First-principles data

Task: estimate the r²SCAN+U result for ZnCu8Pb3O8 in P2, No. 3.
Answer: bulk modulus 62 GPa

Task: estimate the r2SCAN result for the IrMo (0001) surface in P-6m2, No. 187.
Answer: surface energy 2.58 J/m2

Q: What does AMSET without the carriers' screening of phonons (r²SCAN's bands fitted to HSE06's, with spin-orbit coupling) give for Ag2ZnSiTe4 in I-4 (temperature: 300, bands: hse06, carriers: electrons, doping: 19)?
A: The mobility of electrons at 300 K by AMSET is 332 cm²/(V s), the mobility of electrons at 300 K by AMSET along the second-best axis is 337 cm²/(V s), the share of polar phonons in the pure crystal's scattering of electrons at 300 K is 87 %, the rate at which polar phonons scatter electrons in the pure crystal at 300 K is 18.0 per ps, the mobility with 10¹⁹ electrons per cm³ at 300 K by AMSET is 159 cm²/(V s) and the conductivity with 10¹⁹ electrons per cm³ at 300 K by AMSET is 254 S/cm.

Q: What does HSE06 give for InCTe in P-6m2, No. 187?
A: The theoretical band gap is 0.10 eV.

Task: estimate the r²SCAN+rVV10 with the gap of HSE06, with independent particles result for Li2CdSi in F-43m.
Answer: film's extinction coefficient k at 365 nm 3.67 and film's refractive index n at 365 nm 3.75

Q: What does r2SCAN give for CsPtTe in Pnma?
A: The shear modulus is 8 GPa and the Young's modulus is 21 GPa.

Q: What does r²SCAN+U give for TiTl2O3 in Pnma, No. 62?
A: The net magnetic moment is 0.00 μB/atom.

Task: estimate the r2SCAN result for Cu3Si in P63/mmc.
Answer: formation energy -0.05 eV/atom
As measured, Cu3Si (phase not stated) has a formation enthalpy of -13.6 kJ/mol.

Task: estimate the r2SCAN result for Rb2ScH2P2O6Cl in P-3m1, No. 164.
Answer: electronic permittivity 2.58, lowest optical vibration at Γ -88 cm⁻¹ and highest vibration at Γ, with the longitudinal shift 2368 cm⁻¹

Task: estimate the HSE06+D3 result for CuCl2 in Pnnm, No. 58.
Answer: strongest infrared line in HSE06 295 cm⁻¹, strength of the strongest infrared line in HSE06 189 km/mol per formula unit, strength per volume of all the infrared lines in HSE06 5.01 km/mol per Å³, share of the strongest infrared line in the strength of all, in HSE06 59 % and highest vibration at Γ, without the longitudinal shift, in HSE06 329 cm⁻¹

Q: What does PBEsol give for NiTaB2 in C2/m, No. 12?
A: The density is 11.50 g/cm³, the energy above competing phases is 19 meV/atom and the states at Fermi level is 0.39 per eV per atom.
When NiTaB2 (phase not stated) is measured, the density is 10.1 g/cm³.

Task: estimate the r2SCAN result for PtS-type PtO.
Answer: volume 12.9 Å³/atom
When PtO (P42/mmc) is measured, the volume is 12.34 Å³/atom (diffraction).

Task: estimate the r2SCAN result for Hg2Sr3H4 in I4/mmm, No. 139.
Answer: formation energy -0.58 eV/atom

Task: estimate the r2SCAN result for Bi7BaRb6O21 in R-3, No. 148.
Answer: bulk modulus 109 GPa

Task: estimate the a learned potential, on a structure that the potential relaxed and DFT didn't result for Sr2Te5Br2 in Cmcm, No. 63.
Answer: volume by a learned potential, on a structure that it relaxed and DFT didn't 30.96 Å³ per atom, formation energy by a learned potential, on a structure that it relaxed and DFT didn't -1.201 eV per atom and energy above rivals by a learned potential, on a structure that it relaxed and DFT didn't 68 meV per atom

Task: estimate the r2SCAN result for Ag3PdH in P4/mmm, No. 123.
Answer: root-mean-square Fermi velocity 11.16 10⁵ m/s, plasma frequency along a 7.08 eV, plasma frequency along b 7.08 eV and plasma frequency along c 6.73 eV

Task: estimate the HSE06 result for Al4BeS7 in C2/m, No. 12.
Answer: lattice thermal conductivity in its best direction at 300 K by the Boltzmann equation in HSE06 4.69 W/(m K)

Q: What does r2SCAN give for ZnLa2BaS5 in I4/mcm, No. 140?
A: The net magnetic moment is 0.00 μB/atom.

Task: estimate the r2SCAN result for AlCuSi2As4 in Pc, No. 7.
Answer: electronic permittivity by r2SCAN 11.72

Q: What does r2SCAN give for La3ThSi8 in P6/mmm?
A: The density is 5.66 g/cm³, the energy above competing phases is 30 meV/atom, the cohesive energy is 5.25 eV/atom and the states at Fermi level is 0.65 per eV per atom.

Q: What does PBEsol give for TiHfN2 in P63/mmc, No. 194?
A: The shear modulus is 186 GPa and the Young's modulus is 458 GPa.

Q: What does r²SCAN+rVV10 give for the NbTlI6 (11-20) surface in R3, No. 146?
A: The surface energy is 0.19 J/m2.

Q: What does r2SCAN give for Be11Zn2S12 in C2, No. 5?
A: The volume is 15.2 Å³/atom.

Q: What does r2SCAN give for NbTi2GaScSbO12 in Cm, No. 8?
A: The volume is 11.0 Å³/atom.